germanium | B3LYP | Debye temperature: 367 K [observed: Debye temperature = 370 K (diamond, 0 K)]
ScAlO3 perovskite (space group Pnma) | DFT-PBE | elastic constant C33: 376 GPa | elastic constant C44: 111 GPa | elastic constant C66: 147 GPa
KB3O5 (space group P21/c) | RPBE | enthalpy of formation: -2.30 eV/atom [observed: K2B6O10 (phase not stated): formation enthalpy = -1107.4 kcal/mol (polycrystal, 298 K, solution calorimetry)]
rock-salt sodium iodide | r2SCAN0 (remark: without LO-TO splitting) | top zone-centre optical mode: 115 1/cm [observed: NaI (Fm-3m): highest zone-centre phonon = 115 cm⁻¹ (film, far-infrared transmission)]